DFT results

Tb₂HgO₄ (C2/m) was studied in r²SCANh, where its volume per atom equals 14.9 Å^3/atom.
Within r2SCAN, Na3AlAs2 (Ibam) is found to have a volume per atom of 24.1 Å^3/atom.
Within r2SCAN, CdI2-type hafnium diselenide is found to have a volume per atom of 26.4 Å^3/atom.
Within r2SCAN, hafnium disulfide (Pnma) is found to have a volume per atom of 17.9 Å^3/atom.
CdAlSbS (R3m) was studied in r2SCAN, where its volume per atom equals 27.3 Å^3/atom.
Within r²SCAN+rVV10, RbMg₄P₃ (R3̄m) is found to have a volume per atom of 23.8 Å^3/atom.
CrV₂Te₄ (Cm) was studied in r²SCAN+rVV10, where its volume per atom equals 24.3 Å^3/atom.
kesterite copper magnesium tin selenide was studied in r²SCANh, where its volume per atom equals 23.9 Å^3/atom.
Within r2SCAN, YAl₃N₄ (Cm) is found to have a volume per atom of 12.2 Å^3/atom.
Within r²SCANh, Rb₂TeS₄ (C2/m) is found to have a volume per atom of 29.9 Å^3/atom.
Mg₂Al₂S₅ (P3̄m1) was studied in rev-vdW-DF2, where its volume per atom equals 20.0 Å^3/atom.
Within r2SCAN, Pd₃C (R3̄c) is found to have a volume per atom of 13.2 Å^3/atom.
Y₄GeSe₃ (I4/mmm) was studied in r2SCAN, where its volume per atom equals 24.4 Å^3/atom.
Ruddlesden–Popper K₂SrTa₂O₇ was studied in HSE06, where its volume per atom equals 14.4 Å^3/atom. In the lab, it shows a volume of 14.42 Å³/atom (diffraction).
Within r2SCAN, LaOsO₃ (Pnma) is found to have a volume per atom of 12.6 Å^3/atom.
Within PBEsol, Ti₃OsB₄ (Amm2) is found to have a volume per atom of 9.9 Å^3/atom.
Ca3Al2N4 (C2/c) was studied in r2SCAN, where its volume per atom equals 13.2 Å^3/atom. When it is measured, the volume is 13.42 Å³/atom (293 K, diffraction).
Hf₂NbAl (Cmcm) was studied in OFR2, where its volume per atom equals 19.0 Å^3/atom.
Within r²SCAN+rVV10, Na₂ZnSiTe₄ (I4̄2m) is found to have a volume per atom of 27.9 Å^3/atom.
LuCuO2 (R-3m) was studied in r²SCANh, where its volume per atom equals 14.4 Å^3/atom.
Within r²SCAN+rVV10, ZrGe2O6 (P-31m) is found to have a volume per atom of 10.4 Å^3/atom.
Within r2SCAN, LaRh₆Ge₄ (P6̄m2) is found to have a volume per atom of 15.7 Å^3/atom.
Within r²SCAN+rVV10, sodium orthoantimonate (P2/c) is found to have a volume per atom of 12.0 Å^3/atom. In experiments on it, the volume is 12.21 Å³/atom (diffraction).
Ca3Al (Pm-3m) was studied in r2SCAN, where its volume per atom equals 31.9 Å^3/atom.